Calculated properties

r2SCAN+rVV10 gives a 2D slab of 1T-cobalt diselenide (3 layers) a mean NN distance of 2.348 angstrom, a thickness excluding van der Waals radii of 13.11 angstrom and a mean interlayer spacing ⟨d⟩ of 5.244 angstrom.
PBEsol gives the Ag-Zn-Al compound Ag9Zn2Al in P4/mmm a mean density of states in a window of roughly ±0.4 eV centred on EF of 0.296 states/eV per atom.
SevenNet-l3i5 (machine-learned potential) predicts that Ir substituting for Cu (site 1 of 2) in kesterite Cu2ZnSnSe4 in I-4 (1 in 10) has a substitutional energy of 2.27 eV.
r²SCAN predicts that the vanadium niobium oxide VNbO4 in C2/m has a formation energy from the elements of -2.87 eV per atom.
PBEsol predicts that the Pd-Au compound Pd5Au in Cmmm has a bulk elastic modulus of 199 GPa.
r²SCAN predicts that the Zr-Ir-Al-Ga compound Zr2Ir2AlGa3 in Cm has a formation energy from the elements of -0.82 eV per atom.
r²SCAN gives the (11-20) surface of Pb2SnSeTe2 in P3m1 (4.4 Å film) a γ_surf of 0.19 J/m2.
PBEsol gives the neutral H interstitial (H(i)) in francium arsenide Fr3As in P6_3/mmc (24-atom cell) (remark: doubtful) a mean density of states in a window of roughly ±0.4 eV centred on EF of 0.842 states/eV per atom.
HSE06 predicts that MnOF2 in P2_1/c has a maximum local spin moment of 4.109 μ_B.
r2SCAN+D3(BJ)+SOC predicts that a (11-20)-oriented Hf2TiSiC4 surface in P3m1 (8.5 Å film) has an EA of 2.71 eV.
PBEsol predicts that BaIrP in Cmce has a lowest optical phonon frequency at Γ (imaginary shown as negative) of 37.02 cm-1.
PBEsol gives the barium calcium phosphide BaCaP2 in P-6m2 a c44 of 30.19 GPa, a VRH Poisson's ratio of 0.259, a polycrystalline longitudinal sound velocity of 4.874 km s⁻¹, a transverse sound velocity vt of the polycrystalline aggregate of 2.780 km s⁻¹ and an elastic Debye temperature θD of 302.9 K.
PBEsol gives a neutral Zr-site vacancy (V(Zr)) in ZrTi3C3N in R3m (32-atom cell) a mean density of states in a window of roughly ±0.4 eV centred on EF of 0.223 states/eV per atom.
r²SCAN predicts that a neutral Au vacancy in V2NiAu in P4/mmm (32-atom cell, from the pure elements) has an energy of formation of 2.63 eV.
optB88-vdW predicts that a neutral Rh antisite on the Sn site (Rh(Sn)) in Lu-Rh-Sn compound LuRhSn in P31m (27-atom cell, from the pure elements) (remark: doubtful: it includes the strain energy of another functional's geometry) has an energy of formation of 0.85 eV.
HSE06 gives Cd6S2SeTe3 in Cm an avg. distance from Cd to its 4 NNs of 2.718 angstrom.
PBEsol predicts that a neutral Pd vacancy (site 2 of 5) in Pd12Zn3Bi in P4/mmm (32-atom cell, from the pure elements) has an energy of formation of 0.78 eV.
rVV10 predicts that Hg3ZrSe2Cl6 in P2_1/c has an a-axis length of 6.550 angstrom, a cell parameter along the b axis of 7.583 angstrom, a unit cell dimension c of 13.37 angstrom and a lattice angle β of the conventional cell of 92.96 °. In experiments on it, a = 6.633, c = 13.113 Å (diffraction, on the paper's own axes).
r²SCAN predicts that a (110)-oriented NiO2F surface in C222_1 (4.0 Å film) (remark: doubtful: the reference from which the result counts may be unsound) has a γ_surf of 0.40 J/m2.
MACE-MPA-0 (machine-learned potential) gives Ga incorporated on the Hg sublattice (Ga(Hg)) in mercury zinc telluride HgZn2Te3 in C2 (1 in 4) a substitutional energy of -0.22 eV.
PET-OMat-S (machine-learned potential) predicts that a (0001)-oriented surface of Ru-Rh compound RuRh3 in P6_3/mmc (8.6 Å film) has a γ_surf of 2.15 J/m2.
r²SCAN predicts that a neutral O vacancy (next to 1 Ir) in Sc2IrInO8 in Cmmm (24-atom cell) has a maximum host-atom displacement Δr_max of 0.316 angstrom.
WC predicts that a (110)-oriented surface of cesium manganese chloride Cs2MnCl6 in Fm-3m (7.2 Å film) has a maximum local spin moment of 2.917 μ_B.
r²SCAN gives Hf substituting for Sc (9-fold site) in Sc5Si2Sb in Fmmm (1 in 20) an a-axis length of 10.18 angstrom, a cell parameter along the b axis of 10.24 angstrom, a unit cell dimension c of 12.68 angstrom, a mean distance between the dopant and its 9 nearest neighbours of 3.033 angstrom and a relative change in volume per atom of -0.577 %.